Simulation summary

isotropic Eliashberg theory in r2SCAN gives cubic NiSi$_2$ (nickel disilicide) (space group Fm$\bar{3}$m, cubic) an isotropic Migdal–Eliashberg critical temperature of 0.0 K. isotropic Eliashberg theory in r2SCAN predicts that Zr2Al3 (space group Fdd2) has an isotropic Migdal–Eliashberg critical temperature of 0.0 K. isotropic Eliashberg theory in PBEsol gives Ba6Pd2Ag (space group P-31m) an isotropic Migdal–Eliashberg critical temperature of 0.0 K. isotropic Eliashberg theory in r2SCAN gives Ho2Ga3Si (space group P6/mmm) (spin-orbit: if heavy) an isotropic Migdal–Eliashberg critical temperature of 0.6 K. isotropic Eliashberg theory in r2SCAN gives orthorhombic YCoGa$_3$Ge (space group Cmcm, orthorhombic) an isotropic Migdal–Eliashberg critical temperature of 0.0 K. isotropic Eliashberg theory in PBEsol gives cubic Ti$_4$CN$_3$ (space group Pm$\bar{3}$m, cubic) an isotropic Migdal–Eliashberg critical temperature of 3.6 K. isotropic Eliashberg theory in r2SCAN predicts that trigonal YZr$_2$N$_3$ (space group P$\bar{3}$m1, trigonal) (spin-orbit: if heavy) has an isotropic Migdal–Eliashberg critical temperature of 6.2 K. isotropic Eliashberg theory in r2SCAN gives trigonal Tb$_3$P$_2$Se (space group P$\bar{3}$m1, trigonal) an isotropic Migdal–Eliashberg critical temperature of 0.0 K. isotropic Eliashberg theory in PBEsol gives tetragonal YB$_2$C$_2$ (space group P4/mbm, tetragonal) an isotropic Migdal–Eliashberg critical temperature of 1.0 K. Experimentally, it has a superconducting temperature of 1 K (by heat capacity, on a textured polycrystal). isotropic Eliashberg theory in r2SCAN predicts that rhombohedral V$_5$Al$_2$C$_3$ (space group R$\bar{3}$m, rhombohedral) has an isotropic Migdal–Eliashberg critical temperature of 0.0 K. isotropic Eliashberg theory in r2SCAN predicts that rhombohedral Sr$_2$RhGa (space group R3m, rhombohedral) has an isotropic Migdal–Eliashberg critical temperature of 0.0 K. isotropic Eliashberg theory in r2SCAN predicts that orthorhombic Mo$_4$N$_3$ (space group Imm2, orthorhombic) has an isotropic Migdal–Eliashberg critical temperature of 10.9 K. isotropic Eliashberg theory in r2SCAN gives Ba2AuIn5 (space group Amm2) an isotropic Migdal–Eliashberg critical temperature of 0.5 K. isotropic Eliashberg theory in PBEsol predicts that D019 MgCd3 (space group P63/mmc) has an isotropic Migdal–Eliashberg critical temperature of 0.0 K. When MgCd3 (P63/mmc) is measured, the superconducting temperature is 0.185 K (DO_19). isotropic Eliashberg theory in r2SCAN predicts that TbNiGa4 (space group Cmcm) has an isotropic Migdal–Eliashberg critical temperature of 0.6 K. isotropic Eliashberg theory in r2SCAN gives cubic MgPt$_7$ (space group Fm$\bar{3}$m, cubic) an isotropic Migdal–Eliashberg critical temperature of 0.6 K. isotropic Eliashberg theory in r2SCAN predicts that rhombohedral LaRhGa$_4$Ge$_2$ (space group R$\bar{3}$m, rhombohedral) (spin-orbit: if heavy) has an isotropic Migdal–Eliashberg critical temperature of 0.8 K. isotropic Eliashberg theory in r2SCAN gives hexagonal Y$_3$NiAl$_3$Ge$_2$ (space group P$\bar{6}$2m, hexagonal) an isotropic Migdal–Eliashberg critical temperature of 0.4 K. isotropic Eliashberg theory in r2SCAN predicts that tetragonal Hf$_4$PdAg (space group P4/mmm, tetragonal) has an isotropic Migdal–Eliashberg critical temperature of 1.1 K. isotropic Eliashberg theory in r2SCAN predicts that rhombohedral La$_2$Cu$_{15}$Al$_2$ (space group R$\bar{3}$m, rhombohedral) has an isotropic Migdal–Eliashberg critical temperature of 0.7 K. isotropic Eliashberg theory in r2SCAN predicts that Ag3SiS4 (space group Pmn21) (spin-orbit: if heavy) has an isotropic Migdal–Eliashberg critical temperature of 2.9 K. isotropic Eliashberg theory in r2SCAN predicts that monoclinic Ti$_3$NbC (space group C2/m, monoclinic) has an isotropic Migdal–Eliashberg critical temperature of 4.5 K. isotropic Eliashberg theory in r2SCAN predicts that Ti5C4N (space group R-3m) has an isotropic Migdal–Eliashberg critical temperature of 0.6 K. isotropic Eliashberg theory in r2SCAN predicts that Zr$_2$InC MAX phase (space group P6$_3$/mmc, hexagonal) has an isotropic Migdal–Eliashberg critical temperature of 0.0 K. isotropic Eliashberg theory in PBEsol predicts that rhombohedral Ca$_3$LaIn$_4$ (space group R$\bar{3}$m, rhombohedral) has an isotropic Migdal–Eliashberg critical temperature of 0.6 K. isotropic Eliashberg theory in r2SCAN predicts that hexagonal ordered Sc$_{1.5}$Al$_{0.5}$N (space group P6$_3$/mmc, hexagonal) has an isotropic Migdal–Eliashberg critical temperature of 1.1 K. isotropic Eliashberg theory in PBEsol predicts that HoPtGe (space group Pnma) has an isotropic Migdal–Eliashberg critical temperature of 0.7 K. isotropic Eliashberg theory in r2SCAN gives hexagonal SrLa$_2$Ga$_6$ (space group P6/mmm, hexagonal) (spin-orbit: if heavy) an isotropic Migdal–Eliashberg critical temperature of 0.3 K. isotropic Eliashberg theory in r2SCAN predicts that YZr2Ru3 (space group P4/mmm) has an isotropic Migdal–Eliashberg critical temperature of 0.0 K. isotropic Eliashberg theory in PBEsol predicts that tetragonal Zr$_3$Ru (space group P4/mmm, tetragonal) has an isotropic Migdal–Eliashberg critical temperature of 1.7 K. isotropic Eliashberg theory in r2SCAN gives tetragonal BaCoRuP$_2$ (space group I$\bar{4}$m2, tetragonal) an isotropic Migdal–Eliashberg critical temperature of 0.0 K. isotropic Eliashberg theory in r2SCAN gives Ga2Se (space group P-3m1) an isotropic Migdal–Eliashberg critical temperature of 3.8 K.